Simulation summary

Formula & Symmetry & Case & Functional & Remark & Result & experimental value \\
\hline
tetragonal ordered Al$_{0.5}$In$_{0.5}$P & P$\bar{4}$m2 & - & GW (G0W0@PBE) & - & calculated electronic band gap 2.08 eV & Al0.5In0.5P (zincblende random alloy, F-43m): smallest direct gap 2.6 eV (film, low-temperature optical absorption) \\
orthorhombic ordered Sn$_{0.5}$Ge$_{0.5}$N (010) surface & Ima2 & 3.8 Å film & GGA-PBEsol & - & γ$_{surf}$ 1.23 J m⁻² & - \\
NaLiTaNbO6 & R3 & - & PW91 & doubtful: it includes the strain energy of another functional's geometry & E$_f$ -2.65 eV per atom & - \\
Ru & - & slab model of the (111) surface, about 11 Å thick & GGA-PBE & - & work function 4.97 eV & - \\